* Pt₃S₂Te₂Se₂, 2D form, biaxial strain ε∥ = -1%: PBE0@PBE ionization energy 5.69 eV
* SnZnMg (P6₃/mmc), fixed MgZnGe cell: HSEsol calculated VBM–CBM gap 0.00 eV
* Sn₂CuAu₂Ni₃ (Pm), uniaxial strain ∥ [100]: -1.2%: PBEsol mean density of states in a window of roughly ±0.2 eV centred on EF 0.553 states/eV per atom, strain energy 0.730 meV/atom, uniaxial stress σ (positive in tension) -1.482 GPa
* YSc2S3 (P-3m1), -1% uniaxial strain along [11-20]: mTASK mean density of states in a window of roughly ±0.2 eV centred on EF 0.442 states/eV per atom
* Mo₂Ti (P6₃/mmc), fixed TiCr₂ cell: HSE06 calculated VBM–CBM gap 0.00 eV
* HgSe₂ (Fm3̄m), fixed ZnSe₂ cell: WC mean density of states in a window of roughly ±0.2 eV centred on EF 0.669 states/eV per atom, average vF 7.269 10⁵ m/s
* Al₃AsS₃ (Cm): sX-LDA calculated VBM–CBM gap 1.88 eV
* CaZn7O12 (Im-3), +3% biaxial strain in the (001) plane: r2SCAN calculated VBM–CBM gap 0.00 eV
* Ca₃SrPo₄ (Pm3̄m): vdW-DF-C09 c44 15.36 GPa, Hill-averaged Poisson ratio 0.245, longitudinal acoustic velocity (polycrystalline average) 3.302 km s⁻¹, polycrystalline transverse sound velocity 1.919 km s⁻¹, θD from the mean sound velocity 193.8 K
* La6SiC2I6 (C2/m): r2SCAN+D3(BJ) atomic volume 33.4 Å³/atom
* C3H6N8 (P-1), at 2 GPa: HSE06+D3(BJ) atomic volume 7.9 Å³/atom [observed: C3H6N8 (P-1) at ambient pressure: volume = 8.57 Å³/atom (150 K, diffraction)]
* Sn₂MgCaP₄ (I4̄): PBEsol electron effective mass 0.16 m₀
* In2GaAs3 (C2/m), -1% biaxial strain in the (001) plane: r2SCAN atomic volume 22.4 Å³/atom
* Zn₃CdSe₂Te₂ (Pmm2): PET-OMat-S+D3(BJ) (machine-learned potential) (remark: without LO-TO splitting) highest Γ-point phonon frequency 211 1/cm
* RhLiSi₂ (P2₁/m): HSE06 calculated VBM–CBM gap 0.00 eV
* AlNiCe (P6̄2m): PBEsol ΔEf -0.53 eV atom⁻¹
* monoclinic indium niobate, (001) biaxial strain, ε = -2%: PBEsol atomic volume 11.8 Å³/atom [observed: unstrained InNbO4 (P2/c): volume = 11.96 Å³/atom (diffraction)]
* ZnAg₂Cu₃ (Cmmm): r2SCAN calculated density 9.436 g/cm³, average nearest-neighbor distance 2.616 Å, lattice parameter a 3.902 Å, cell length b 11.61 Å, lattice parameter c 7.330 Å, average of the 12 shortest interatomic distances from the Cu site 2.697 Å
* α-lead dioxide, uniaxial strain ∥ [100]: -1.6%: HSE06 calculated Eg^dir 0.179 eV
* A15 PtMo₃ (Pm3̄n): PBEsol mean density of states in a window of roughly ±0.2 eV centred on EF 1.025 states/eV per atom
* Al₃CuAg₂Mo₂ (P4mm): SCAN mean density of states in a window of roughly ±0.2 eV centred on EF 0.453 states/eV per atom
* NiPtCoFe (Pmmm): PBEsol+SOC mean density of states in a window of roughly ±0.2 eV centred on EF 0.736 states/eV per atom, largest atomic spin magnetic moment 2.827 Bohr magnetons, maximum absolute local orbital moment 0.080 Bohr magnetons
* In₂SeS (P6̄m2), +2% (0001) biaxial strain, out-of-plane dimension fixed: GW (G0W0 from PBE) calculated VBM–CBM gap 0.86 eV
* Ga3AlSe2S2 (P3m1), +2.4% uniaxial strain along [1-100]: rev-vdW-DF2 hole eff. mass (directional harmonic avg.) 0.341 m₀, strain energy 3.573 meV/atom, uniaxial stress σ (positive in tension) 2.120 GPa